We ran MS2 on fangite (Tl₃AsS₄) and found that its lattice parameter a is 9.023 Å, its cell length b is 10.829 Å and its c lattice constant is 9.135 Å. Experiment gives Tl3AsS4 (Pnma) a = 8.894, b = 10.855, c = 9.079 Å (diffraction, on the paper's own axes).
We ran r2SCANh on Na₂In₂SiS₆ [Cc] and found that its lattice parameter a is 12.005 Å, its cell length b is 7.895 Å, its c lattice constant is 12.297 Å and its interaxial angle β is 108.24 °.
We ran PBEsol on Ba₂YGaTe₅ [Cmc2₁] and found that its lattice parameter a is 4.445 Å, its cell length b is 20.028 Å and its c lattice constant is 13.836 Å. Measurements on it find a = 4.441, b = 20.035, c = 14.053 Å (153 K, diffraction, on the paper's own axes).
We ran SCAN on TmAu₂ [I4/mmm] and found that its lattice parameter a is 3.644 Å and its c lattice constant is 8.828 Å. When it is measured, a = 3.648, c = 8.9 Å (MoSi2 type).
When K3B6O10Cl [R3m] is calculated with PBE, the lattice parameter a is 10.164 Å and the c lattice constant is 9.069 Å. Measurements on K3B6O10Cl (R3m) find a = 10.075, c = 8.864 Å (296 K, diffraction).
When chalcopyrite cadmium silicon diarsenide [I-42d] is calculated with r2SCAN, the lattice parameter a is 5.923 Å and the c lattice constant is 10.905 Å. When it is measured, a = 5.884, c = 10.882 Å (chalcopyrite, 298 K).
When SrGa₂S₄ (strontium gallium sulfide) [Fddd] is calculated with LAK, the lattice parameter a is 12.375 Å, the cell length b is 20.821 Å and the c lattice constant is 21.163 Å. Experimentally, it has a = 12.222, b = 20.501, c = 20.843 Å (orthorhombic layered, single crystal, 293 K, Fddd setting, single-crystal XRD, on the paper's own axes).
We ran rev-vdW-DF2 on Ba₃Dy₂P₄S₁₆ [Pbcn] and found that its lattice parameter a is 19.043 Å, its cell length b is 10.232 Å and its c lattice constant is 12.590 Å. As measured, it has a = 19.112, b = 10.265, c = 12.602 Å (293 K, diffraction, on the paper's own axes).
When wittichenite (BiCu₃S₃) is calculated with PBE0, the lattice parameter a is 6.778 Å, the cell length b is 7.936 Å and the c lattice constant is 10.365 Å. As measured, BiCu3S3 (P212121) has a = 6.716, b = 7.723, c = 10.395 Å (diffraction, on the paper's own axes).
When Ca₁₂Al₁₄O₃₃ (dodecacalcium hepta-aluminate) [I-4] is calculated with HSEsol, the lattice parameter a is 11.924 Å and the c lattice constant is 11.827 Å.
We ran PBEsol on cubic sodium wolframate and found that its lattice parameter a is 9.109 Å. Experiment gives Na2WO4 (Fd-3m) a = 9.13 Å (spinel, 298 K).
When Co₂B (dicobalt boride) [I4/mcm] is calculated with optB86b-vdW, the lattice parameter a is 4.930 Å and the c lattice constant is 4.229 Å. Measurements on it find a = 4.997, c = 4.213 Å (tetragonal I4/mcm, 0 K).
We ran HSE06 on TaCl₅ (tantalum(V) chloride) [C2/m] and found that its lattice parameter a is 20.366 Å, its cell length b is 18.928 Å, its c lattice constant is 6.678 Å and its interaxial angle β is 91.27 °.
We ran MS2 on Sr2Bi2O5 [Pnma] and found that its lattice parameter a is 14.277 Å, its cell length b is 6.171 Å and its c lattice constant is 7.666 Å. In the lab, Sr2Bi2O5 (Pnma) shows a = 14.307 Å (powder XRD, on the paper's own axes).
We ran revTPSS on CdCl2-type CoCl2 [R-3m] (remark: it relaxed far from the starting structure) and found that its lattice parameter a is 3.545 Å and its c lattice constant is 21.382 Å. Measurements on it find a = 3.55 Å.
We ran PBE0 on HoPt₃ [Pm-3m] and found that its lattice parameter a is 4.070 Å. Experimentally, it has a = 4.058 Å (ordered Cu3Au type).
We ran optB88-vdW on eulytine (bismuth orthosilicate) and found that its lattice parameter a is 10.344 Å. As measured, it has a = 10.3 Å (diffraction).
When 1T-PtS2 [P-3m1] is calculated with BLYP (remark: it relaxed far from the starting structure), the lattice parameter a is 3.640 Å and the c lattice constant is 10.789 Å. As measured, PtS2 (P-3m1) has a = 3.543, c = 5.039 Å (Cd(OH)2 type, 293 K, X-ray powder diffraction).
We ran r2SCAN+D4 on CrBr3 [R-3] and found that its lattice parameter a is 6.345 Å and its c lattice constant is 18.526 Å. In experiments on it, a = 6.26 Å (hR8).
We ran r2SCANh on Pt₂Si (diplatinum silicide) [I4/mmm] and found that its lattice parameter a is 3.944 Å and its c lattice constant is 5.895 Å. When it is measured, a = 3.93, c = 5.91 Å (tetragonal).
When orthorhombic zinc silicon nitride is calculated with OFR2, the lattice parameter a is 5.241 Å, the cell length b is 6.245 Å and the c lattice constant is 5.033 Å. Experiment gives it a = 5.246, b = 6.28, c = 5.022 Å (powder XRD, on the paper's own axes).
When NaSmP2S6 [P21/c] is calculated with HSE06, the lattice parameter a is 11.926 Å, the cell length b is 7.377 Å, the c lattice constant is 11.131 Å and the interaxial angle β is 112.61 °.
We ran r2SCAN0 on Cu2ZnGeSe4 [I-4] and found that its lattice parameter a is 5.611 Å and its c lattice constant is 11.033 Å. Measurements on Cu2ZnGeSe4 (I-4) find a = 5.607, c = 11.04 Å (powder XRD).
When C-type lutetium sesquioxide is calculated with SCAN, the lattice parameter a is 10.345 Å. Measurements on it find a = 10.391 Å (X-ray powder diffraction).
We ran PBE on 2H-molybdenum(IV) selenide [P6₃/mmc] and found that its lattice parameter a is 3.321 Å and its c lattice constant is 15.143 Å. When MoSe2 (P63/mmc) is measured, a = 3.3 Å.
When La10OSe14 [I41/acd] is calculated with r2SCAN0, the lattice parameter a is 15.972 Å and the c lattice constant is 21.119 Å. As measured, it has a = 15.92, c = 21.065 Å (293 K, diffraction).
When HfAu2 [I4/mmm] is calculated with HSEsol, the lattice parameter a is 3.521 Å and the c lattice constant is 8.659 Å. Measurements on HfAu2 (I4/mmm) find a = 3.52 Å (MoSi2 type).
When FeSi-type RuGe is calculated with optB88-vdW, the lattice parameter a is 4.902 Å. When RuGe (P213) is measured, a = 4.847 Å (X-ray diffraction).
We ran r2SCAN+D3 on antiferroelectric orthorhombic sodium metaniobate [Pbcm] and found that its lattice parameter a is 5.479 Å, its cell length b is 5.554 Å and its c lattice constant is 15.395 Å. When it is measured, a = 5.501, b = 5.562, c = 15.537 Å (diffraction, on the paper's own axes).
We ran PBE+U on Bi3FeMo2O12 [C2/c] and found that its lattice parameter a is 17.111 Å, its cell length b is 11.876 Å, its c lattice constant is 5.345 Å and its interaxial angle β is 107.57 °.
We ran rev-vdW-DF2 on Ag₇PbP₃S₁₂ [P2₁/c] and found that its lattice parameter a is 10.832 Å, its cell length b is 9.804 Å, its c lattice constant is 21.253 Å and its interaxial angle β is 118.98 °.
When B33 HfPt is calculated with rev-vdW-DF2, the lattice parameter a is 3.378 Å, the cell length b is 10.291 Å and the c lattice constant is 4.279 Å.